Benchmark for AgMo6Br13 (P-1)

Volume: calculated: r²SCAN+U+rVV10 27.08 Å³/atom | experiment: 26.92 Å³/atom (diffraction)